First-principles data

compound; symmetry; case; theory; remark; result; experimental value
titania-II; -; substitutional Pt impurity at the Ti site, 1 out of 8; GFN1-xTB (tight binding); -; "theoretical widest gap near the Fermi level 1.562 eV; theoretical gap between filled and empty levels 1.562 eV"; TiO2 (Pbcn): band gap = 3.18 eV (powder, nanostructure, valence-loss EELS and UV-VIS diffuse reflectance)
SiS2-type beryllium dibromide; -; substitutional Se impurity at the Br site, doped with 25% selenium; HSE06@PBE; -; "theoretical widest gap near the Fermi level 3.547 eV; theoretical gap between filled and empty levels 1.556 eV; net spin moment of the cell 1 μB; largest spin moment on one atom 0.338 μB"; -
Mg2Mo3O8; P6_3mc, no. 186; substitutional Be impurity at the Mg site (4-fold site), 1 out of 4; HSE; doubtful: this method may have relaxed the cell to another structure than the given one; "theoretical widest gap near the Fermi level 1.917 eV; theoretical gap between filled and empty levels 1.917 eV"; -
Ir3Si7; Im-3m, no. 229; neutral Si vacancy (next to 3 Ir and 1 Si), 40-atom supercell; r²SCAN; -; "theoretical widest gap near the Fermi level 0.359 eV; theoretical gap between filled and empty levels 0.000 eV"; -
AgIn4AlSe8; P-42m; neutral Se vacancy (next to 1 Al and 2 In), 28-atom cell; r²SCAN; -; "theoretical widest gap near the Fermi level 0.795 eV; theoretical gap between filled and empty levels 0.795 eV"; -
HfSi2O6; C2/c; neutral O vacancy (site 1 of 3), 36-atom cell; GW (G0W0@PBEsol); -; "theoretical widest gap near the Fermi level 5.699 eV; theoretical gap between filled and empty levels 5.699 eV"; -
Sc2AlN3; Pmmn, no. 59; substitutional In impurity at the Sc site (site 2 of 2), 1 out of 16; HSE; -; "theoretical widest gap near the Fermi level 1.653 eV; theoretical gap between filled and empty levels 1.653 eV"; -
Sn2Ge3SeTe4; Cm, no. 8; -; DFT-LDA; -; "theoretical widest gap near the Fermi level 0.321 eV; theoretical gap between filled and empty levels 0.321 eV"; -
Ga4GeSb2Te; I-42m, no. 121; -; r²SCAN; -; "theoretical widest gap near the Fermi level 0.490 eV; theoretical gap between filled and empty levels 0.490 eV"; -
In3GaAl3P7; Imm2, no. 44; neutral In on the Al site (site 1 of 3), 28-atom supercell; GW (G0W0@r2SCAN); -; "theoretical widest gap near the Fermi level 2.168 eV; theoretical gap between filled and empty levels 2.168 eV"; -
wolframite-type NiMoO4; P2/c; Cd substituting for Ni, 1 in 4; GGA-PBEsol; not the ground state; "theoretical widest gap near the Fermi level 0.460 eV; theoretical gap between filled and empty levels 0.460 eV"; undoped NiMoO4 (P2/c): band gap = 1.7 eV (polycrystal, 295 K, optical reflectance edge)
Y6ScInN8; P2/m, no. 10; substitutional O impurity at the N site (site 3 of 4), 1 out of 16; optB88-vdW; -; "theoretical widest gap near the Fermi level 0.539 eV; theoretical gap between filled and empty levels 0.000 eV"; -